Simulation summary

Within r2SCAN, Sr2ZrTiO6 (space group I4/m) (under uniaxial strain of -1% in the [001] direction) is found to have a lattice parameter a of 5.659 Å, a cell parameter along the c axis of 8.023 Å, a calculated density of 5.304 g/cm3, a ⟨d_NN⟩ of 2.100 Å, a d_min(Ti–first shell) of 1.946 Å and a longest Ti bond length in the first coordination shell of 1.969 Å. Sc3InN4 (space group R-3m) (-3% isotropic strain within the (0001) plane) was studied in PBEsol, where its lattice parameter a equals 3.111 Å, its cell parameter along the c axis equals 31.58 Å, its calculated density equals 5.755 g/cm3, its ⟨d_NN⟩ equals 2.213 Å, its d_min(In–first shell) equals 2.274 Å and its longest In bond length in the first coordination shell equals 2.274 Å. Mo2TeS3 (space group Cm) was studied in PBE+D3(BJ), where its lattice parameter a equals 25.90 Å, its b equals 3.231 Å, its cell parameter along the c axis equals 5.559 Å, its calculated density equals 6.065 g/cm3, its ⟨d_NN⟩ equals 2.450 Å and its interaxial angle β in the conventional cell equals 102.0 deg. Within r2SCAN, a sheet of Ge2S3Se is found to have a lattice parameter a of 3.465 Å, a b of 5.993 Å, a ⟨d_NN⟩ of 2.427 Å and an out-of-plane distance between the outermost atoms of 2.900 Å. Within PBE, TaV3Pd2C (space group Fd-3m) is found to have a lattice parameter a of 11.60 Å. InTe2 (space group P-3m1) was studied in PBE, where its lattice parameter a equals 4.383 Å, its cell parameter along the c axis equals 5.554 Å, its calculated density equals 6.649 g/cm3, its ⟨d_NN⟩ equals 3.023 Å, its d_min(In–first shell) equals 3.023 Å and its longest In bond length in the first coordination shell equals 3.023 Å. Within PBEsol, Sc4GaN5 (space group R-3m) is found to have a lattice parameter a of 3.142 Å, a cell parameter along the c axis of 38.00 Å, a calculated density of 4.899 g/cm3 and a ⟨d_NN⟩ of 2.206 Å. BaCaCd4Sb4 (space group P2/m) (under uniaxial strain of +3% in the [010] direction) was studied in PBE, where its lattice parameter a equals 7.852 Å, its b equals 4.951 Å, its cell parameter along the c axis equals 8.202 Å, its calculated density equals 5.803 g/cm3, its ⟨d_NN⟩ equals 3.011 Å and its d_min(Ca–first shell) equals 3.329 Å. As measured, La2O2S (P-3m1) has a = 4.051, c = 6.943 Å (A-type rare earth oxide) and a density of 5.87 g/cm³ (293 K). Within PBEsol, hexagonal lanthanum oxysulfide (space group P-3m1) is found to have a lattice parameter a of 4.016 Å, a cell parameter along the c axis of 6.872 Å, a calculated density of 5.916 g/cm3, a ⟨d_NN⟩ of 2.520 Å, a d_min(S–first shell) of 3.011 Å and a longest S bond length in the first coordination shell of 3.011 Å. Measurements on unstrained NiB (CrB type, Cmcm) find a density of 7.13 g/cm³. nickel monoboride (space group P6_3/mmc) (+2% isotropic strain within the (0001) plane) was studied in PBEsol, where its lattice parameter a equals 3.410 Å, its cell parameter along the c axis equals 3.368 Å, its calculated density equals 6.806 g/cm3, its ⟨d_NN⟩ equals 1.913 Å, its d_min(Ni–first shell) equals 2.141 Å and its longest Ni bond length in the first coordination shell equals 2.141 Å. Within PBE, NdFeSn (space group Amm2) is found to have a lattice parameter a of 9.482 Å, a b of 5.848 Å and a cell parameter along the c axis of 9.651 Å. GaAl4As5 (space group R3m) (+3.6% isotropic strain within the (0001) plane) was studied in PBE, where its lattice parameter a equals 4.204 Å, its cell parameter along the c axis equals 48.84 Å, its calculated density equals 3.681 g/cm3, its ⟨d_NN⟩ equals 2.487 Å, its d_min(As–first shell) equals 2.481 Å and its longest As bond length in the first coordination shell equals 2.552 Å. Experiment gives CsOs2O6 (β-pyrochlore, Fd-3m) at ambient pressure a = 10.149 Å. Within r2SCAN, CsOs2O6 (space group Fd-3m) (at a pressure of 3 GPa) is found to have a lattice parameter a of 10.09 Å, a calculated density of 7.891 g/cm3, a ⟨d_NN⟩ of 2.035 Å, a d_min(Os–first shell) of 1.899 Å, a longest Os bond length in the first coordination shell of 1.899 Å and a volumetric change of -1.906 %. SnGeSi2O8 (space group P2/m) (under uniaxial strain of +3% in the [010] direction) was studied in PBE, where its lattice parameter a equals 4.395 Å, its b equals 2.976 Å, its cell parameter along the c axis equals 8.838 Å, its calculated density equals 5.395 g/cm3, its ⟨d_NN⟩ equals 1.842 Å and its d_min(Sn–first shell) equals 2.030 Å. Within PBEsol, BaPbSn2O6 (space group P4/mmm) (at a pressure of 5 GPa) is found to have a lattice parameter a of 4.066 Å, a cell parameter along the c axis of 8.123 Å, a calculated density of 8.382 g/cm3 and a ⟨d_NN⟩ of 2.195 Å. Within PBEsol, Hf5ZrN6 (space group C2/m) is found to have a lattice parameter a of 5.513 Å, a b of 9.554 Å, a cell parameter along the c axis of 5.510 Å, a calculated density of 12.96 g/cm3, a ⟨d_NN⟩ of 2.230 Å and an interaxial angle β in the conventional cell of 109.5 deg. ZrTi3O8 (space group P2) was studied in r2SCAN, where its lattice parameter a equals 4.669 Å, its b equals 5.563 Å, its cell parameter along the c axis equals 4.978 Å, its calculated density equals 4.662 g/cm3, its ⟨d_NN⟩ equals 1.890 Å and its interaxial angle β in the conventional cell equals 91.22 deg. Within PBEsol, Pb3ZnSe4 (space group R-3m) (at a pressure of 6 GPa) is found to have a lattice parameter a of 4.033 Å, a cell parameter along the c axis of 40.20 Å, a calculated density of 8.823 g/cm3, a ⟨d_NN⟩ of 2.832 Å and a ⟨d_NN⟩ (Se site, 6-fold coordination) of 2.874 Å. When NiAl (B2 (CsCl type), Pm-3m) at ambient pressure is measured, a = 2.887 Å (stoichiometric). When NiAl (Pm-3m) at ambient pressure is measured, the density is 5.9 g/cm³ (298 K). Within r2SCAN, B2 NiAl (space group Pm-3m) (at 4.5 GPa) is found to have a lattice parameter a of 2.840 Å, a calculated density of 6.212 g/cm3, a ⟨d_NN⟩ of 2.459 Å, a d_min(Al–first shell) of 2.459 Å, a longest Al bond length in the first coordination shell of 2.459 Å and a volumetric change of -2.381 %. Within PBE, CdZnSeTe (space group P3m1) is found to have a lattice parameter a of 4.352 Å, a cell parameter along the c axis of 14.39 Å, a calculated density of 5.410 g/cm3 and a ⟨d_NN⟩ of 2.615 Å. Within PBEsol, ScInAlN3 (space group Cm) (-1.2% isotropic strain within the (001) plane) is found to have a lattice parameter a of 17.57 Å, a b of 3.333 Å, a cell parameter along the c axis of 5.351 Å, a calculated density of 4.849 g/cm3, a ⟨d_NN⟩ of 1.991 Å and a d_min(N–first shell) of 1.884 Å. Ga3AlAs4 (space group Pm) (+2% biaxial strain in the (001) plane) was studied in PBEsol, where its lattice parameter a equals 7.078 Å, its b equals 4.096 Å, its cell parameter along the c axis equals 13.10 Å, its calculated density equals 4.687 g/cm3, its ⟨d_NN⟩ equals 2.476 Å and its d_min(Ga–first shell) equals 2.475 Å. Within PBEsol, CsRbBi2F8 (space group P2/m) (+0.5% isotropic strain within the (010) plane) is found to have a lattice parameter a of 7.280 Å, a b of 4.156 Å, a cell parameter along the c axis of 7.915 Å, a calculated density of 5.745 g/cm3, a ⟨d_NN⟩ of 2.406 Å and a d_min(F–first shell) of 2.234 Å. When TiPtGe (F-43m) is measured, a = 5.935 Å (powder, diffraction). LT-TiPtGe was studied in PBE, where its lattice parameter a equals 5.988 Å, its calculated density equals 9.763 g/cm3 and its ⟨d_NN⟩ equals 2.593 Å. As measured, Li3AsO4 (Pnma) has a = 10.76 Å (X-ray powder diffraction, on the paper's own axes). As measured, unstrained Li3AsO4 (orthorhombic, Pnma) has a density of 3.07 g/cm³. gamma-lithium arsenate (space group Pnma) (+1.5% isotropic strain within the (001) plane) was studied in PBE, where its lattice parameter a equals 11.05 Å, its b equals 6.438 Å, its cell parameter along the c axis equals 5.089 Å, its calculated density equals 2.929 g/cm3, its ⟨d_NN⟩ equals 1.820 Å and its d_min(As–first shell) equals 1.723 Å. Within PBE, MnFeNi6 (space group P4/mmm) (-0.8% biaxial strain in the (001) plane) is found to have a lattice parameter a of 4.988 Å, a cell parameter along the c axis of 3.591 Å, a calculated density of 8.604 g/cm3, a ⟨d_NN⟩ of 2.482 Å, a d_min(Fe–first shell) of 2.494 Å and a longest Fe bond length in the first coordination shell of 2.505 Å. Within PBEsol, HfW2Mo3N6 (space group P-3m1) is found to have a lattice parameter a of 2.860 Å, a cell parameter along the c axis of 17.15 Å, a calculated density of 12.55 g/cm3, a ⟨d_NN⟩ of 2.170 Å, a d_min(N–first shell) of 2.158 Å and a longest N bond length in the first coordination shell of 2.242 Å. Ag2PdSn (space group Pm) was studied in PBE, where its lattice parameter a equals 5.234 Å, its b equals 4.762 Å, its cell parameter along the c axis equals 5.872 Å, its calculated density equals 10.01 g/cm3, its ⟨d_NN⟩ equals 2.853 Å and its interaxial angle β in the conventional cell equals 90.84 deg. Li8Eu7Sn10 (space group Cmmm) was studied in PBE+U, where its lattice parameter a equals 7.607 Å, its b equals 36.75 Å and its cell parameter along the c axis equals 4.850 Å. Hf2CN (space group R-3m) was studied in PBEsol, where its lattice parameter a equals 3.223 Å, its cell parameter along the c axis equals 31.48 Å, its calculated density equals 13.48 g/cm3, its ⟨d_NN⟩ equals 2.254 Å, its d_min(N–first shell) equals 2.248 Å and its longest N bond length in the first coordination shell equals 2.311 Å. In the lab, TaS2 (P-3m1) shows a = 3.36, c = 5.9 Å (1T, 298 K, powder X-ray diffraction) and a density of 7.16 g/cm³ (1s, x-ray). Within PBE+D3(BJ), 1T-tantalum disulfide is found to have a lattice parameter a of 3.328 Å, a cell parameter along the c axis of 5.783 Å, a calculated density of 7.338 g/cm3, a ⟨d_NN⟩ of 2.466 Å, a d_min(Ta–first shell) of 2.466 Å and a longest Ta bond length in the first coordination shell of 2.466 Å. Within PBEsol, Mg3ZnSn2O8 (space group R-3m) (+1.6% uniaxial strain along [0001]) is found to have a lattice parameter a of 6.068 Å, a cell parameter along the c axis of 15.07 Å, a calculated density of 5.220 g/cm3, a ⟨d_NN⟩ of 2.012 Å, a d_min(O–first shell) of 1.981 Å and a longest O bond length in the first coordination shell of 2.105 Å.